Simulation summary

GGA-PBE predicts that AlGaIn2N6Sc2 (space group Pm, #6) has a V/N of 11.3 A^3/atom.
PET-MAD-S 1.6 (machine-learned potential) gives Ir2N (space group P63/mmc, #194) a V/N of 11.7 A^3/atom.
GGA-PBEsol gives AlCuRu2 (space group Pmn21, #31) (+1.5% (001) biaxial strain) a V/N of 13.2 A^3/atom.
SevenNet-l3i5+D3(BJ) (machine-learned potential) predicts that Ga3InSSe3 (space group P3m1, #156) (-2.4% (0001) biaxial strain) has a V/N of 24.2 A^3/atom.
GGA-PBE gives Mo3Sb2 (space group R-3m) (at 6 GPa) a V/N of 18.9 A^3/atom.
Measurements on unstrained BN (P63/mmc) find a volume of 9.04 Å³/atom (diffraction). rev-vdW-DF2 predicts that h-BN (space group P63/mmc) (-2% uniaxial strain along [11-20]) has a V/N of 8.8 A^3/atom.
In the lab, O2Sn (P42/mnm) shows a volume of 11.91 Å³/atom (diffraction). r²SCAN+D3(BJ) gives O2Sn (space group P63mc, #186) a V/N of 12.9 A^3/atom.
Experiment gives SeZn (P63mc) a volume of 22.39 Å³/atom (diffraction). PET-MAD-S 1.6 (machine-learned potential) gives hexagonal SeZn a V/N of 22.8 A^3/atom.
GGA-PBEsol predicts that Co3Sn2Se2 (space group R-3m) has a V/N of 16.0 A^3/atom.
GFN1-xTB (tight binding) predicts that C5NbSi4 (space group I-4m2, #119) (+1% uniaxial deformation along [001]) has a V/N of 11.9 A^3/atom.
GGA-PBEsol gives CuZnSn4O10 (space group Amm2) a V/N of 13.2 A^3/atom.
GGA-PBE gives Ag4CaCdLa2 (space group P4/mmm, #123) a V/N of 25.3 A^3/atom.
vdW-DF-cx predicts that O4RuV (space group Cmmm, #65) has a V/N of 10.0 A^3/atom.
GGA-PBE predicts that Co2CuAs (space group Pnma) has a V/N of 12.8 A^3/atom.
SevenNet-l3i5 (machine-learned potential) gives CaMnPb2 (space group I-4m2, #119) (+1% (001) biaxial strain) a V/N of 26.9 A^3/atom.
GGA-PBEsol predicts that Ga4PAs2Sb (space group Pmm2) has a V/N of 23.3 A^3/atom.